Within DFT (PBEsol), GaBAs2 [P-4m2] (at 6 GPa) (remark: doubtful: two programs disagree under PBEsol) is found to have a c-axis component of the lattice thermal conductivity tensor at room temperature of 50.93 W/(m·K).
HfS₅SeSn₂ [Cm, #8] (-4.5% uniaxial strain along [001], other dimensions held) was studied in evGW0@PBEsol, where its computed minimum vertical band gap equals 1.761 eV.
Within BEEF-vdW, BaCu₃O₄ [Cmmm, #65] (+4.5% uniaxial strain along [001]) is found to have a V/N of 16.4 Å³/atom. Measurements on unstrained BaCu3O4 (Cmmm) find a volume of 14.80 Å³/atom (diffraction).
Within r2SCAN meta-GGA, manganese metasilicate [R3̄, #148] (+1.6% biaxial strain in the (0001) plane) is found to have a maximum site-projected spin moment of 4.284 μB, a strain energy E_s of 7.129 meV atom⁻¹ and a mean in-plane stress (negative in compression) of 7.432 GPa.
NaBrF2 [P63/mmc] (-1% uniaxial strain along [0001]) was studied in DD-r2SCANH, where its computed minimum vertical band gap equals 5.744 eV.
3R-molybdenum diselenide (-0.75% uniaxial strain along [11-20]) was studied in r2SCAN+D3(BJ) (remark: without LO-TO splitting), where its maximum zone-center phonon frequency (no LO-TO splitting) equals 355 cm-1. In the lab, MoSe2 (bilayer, P63/mmc) shows a highest zone-centre phonon of 354 cm⁻¹ (few layers, 2 layers, 4 K, near-resonant Raman).
Within HSE06 hybrid DFT, ordered Mg₀.₂₅Hg₀.₇₅S [C2/m, #12] is found to have a lowest optical phonon frequency at Γ (imaginary shown as negative) of -98.63 cm-1.
Within DFT (PBEsol), Au₈MnSc₂Ti [I4/mmm, #139] is found to have a N(E) within ~0.4 eV of E_F of 0.376 states/eV per atom, a DOS spin polarization near E_F of 6.11 %, a G_VRH of 46.21 GPa, an aggregate Young's modulus Y (VRH) of 125.7 GPa, a single-crystal elastic constant C11 of 262.4 GPa and a single-crystal elastic constant C12 of 53.98 GPa.
Within DFT (PBEsol), ordered Mg₀.₇₅Zn₀.₂₅S₀.₅Se₀.₂₅Te₀.₂₅ [Pm, #6] is found to have an average high-frequency dielectric constant of 5.288 and a direction-averaged n(0) of 2.300.
Within HISS, tetragonal As₂BaNi₂ is found to have a N(E) within ~0.2 eV of E_F of 0.522 states/eV per atom.
Within HSE06 hybrid DFT, HfS₄Sr₂ [Pbam, #55] (+1% uniaxial strain along [010], other dimensions held) is found to have a computed band gap E_g of 2.47 eV.
Within DFT (PBEsol), Pd₂TaZn [P4/mmm, #123] is found to have a lowest optical phonon frequency at Γ (imaginary shown as negative) of 115.8 cm-1, a phonon resistivity ρ_ph perpendicular to c at room temperature of 10.97 micro-ohm cm, a phonon-limited electrical resistivity ρ_c at room temperature of 9.944 micro-ohm cm, an EPC constant λ of 0.290 and an electron mean free path (EMFP) at room temperature of 10.61 nm.
Within DFT (PBEsol), In5NP4 [R3m] (-3% uniaxial strain along [0001]) is found to have a strain energy E_s of 7.599 meV atom⁻¹ and a uniaxial stress (+ tensile, − compressive) of -3.420 GPa.
ordered Sc₂Hf₀.₅Ti₀.₅Ir₃ [C2/m, #12] (+0.5% biaxial strain in the (100) plane) was studied in HSE06 hybrid DFT, where its V/N equals 16.5 Å³/atom.
Within SevenNet-l3i5 (machine-learned potential), ordered Mg₀.₅Cd₀.₅PbN₂ [I4̄, #82] is found to have a G_VRH of 32.94 GPa, an aggregate Young's modulus Y (VRH) of 89.11 GPa, a single-crystal elastic constant C11 of 123.8 GPa, a single-crystal elastic constant C12 of 88.23 GPa, a single-crystal elastic constant C13 of 88.60 GPa and a single-crystal elastic constant C33 of 128.7 GPa.
AlCuV₂ [I4/mmm, #139] was studied in HSE06 hybrid DFT, where its N(E) within ~0.2 eV of E_F equals 0.507 states/eV per atom and its mean Fermi speed equals 4.558 10⁵ m/s.
InGaAl4N3P3 [Cm] was studied in HSE06 hybrid DFT, where its V/N equals 15.7 Å³/atom.
Ti2AlAg [P4/mmm] was studied in MS2, where its N(E) within ~0.2 eV of E_F equals 1.197 states/eV per atom and its mean Fermi speed equals 2.959 10⁵ m/s.
MgRh₅ [P6̄2m, #189] was studied in DFT-LDA, where its N(E) within ~0.2 eV of E_F equals 1.167 states/eV per atom.
PbSSeSn [R3m, #160] (-3% biaxial strain in the (0001) plane, other dimensions held) was studied in mBJ, where its computed band gap E_g equals 0.00 eV.
Within TM, Al₂BGaN₄ [I4̄, #82] is found to have a CBM effective mass of 0.47 m0.
Within DFT (PBEsol), CuGaMgRh [F4̄3m, #216] (remark: without LO-TO splitting) is found to have a maximum zone-center phonon frequency (no LO-TO splitting) of 309 cm-1.
Ti3Ru [Fm-3m] was studied in DFT (PBEsol), where its N(E) within ~0.2 eV of E_F equals 1.773 states/eV per atom, its mean Fermi speed equals 3.096 10⁵ m/s, its G_VRH equals 47.85 GPa, its aggregate Young's modulus Y (VRH) equals 131.0 GPa, its single-crystal elastic constant C11 equals 234.7 GPa and its single-crystal elastic constant C12 equals 132.9 GPa.
Within DFT (PBEsol), CsLiCdS2 [I-4m2] is found to have a bulk elastic modulus of 28 GPa.
Pd2InCu3 [P4/mmm] was studied in DFT (PBEsol), where its computed band gap E_g equals 0.00 eV.
Within HSE06 hybrid DFT, Mg4La5Y3 [I4/mmm] is found to have a V/N of 32.2 Å³/atom.
HgSe₂TeZn₂ [Cm, #8] (+2.25% shear strain between [100] and [010]) was studied in SOGGA, where its strain energy E_s equals 0.784 meV atom⁻¹ and its shearing stress equals 0.456 GPa.
AsAu₂O₈PSr₂ [Amm2, #38] was studied in r2SCAN meta-GGA, where its formation energy per atom equals -1.92 eV atom⁻¹.
Al4PAsSb2 [Pmm2] was studied in PET-OMat-S (machine-learned potential), where its G_VRH equals 33.19 GPa, its aggregate Young's modulus Y (VRH) equals 84.00 GPa, its Poisson's ratio (Hill) equals 0.266, its theoretical Vickers hardness (H_v, empirical model) equals 5.011 GPa, its longitudinal sound speed in the polycrystalline material equals 5.331 km/s and its polycrystalline transverse sound velocity equals 3.012 km/s.
Within HISS, AgO₂Rb₅Te [P4/mmm, #123] is found to have a computed minimum vertical band gap of 2.981 eV.
Mg4CuGa [I422] (+3% biaxial strain in the (100) plane) was studied in HSE06 hybrid DFT, where its computed band gap E_g equals 0.00 eV.
CaCuSi₃ [I4mm, #107] was studied in N12, where its V/N equals 16.0 Å³/atom.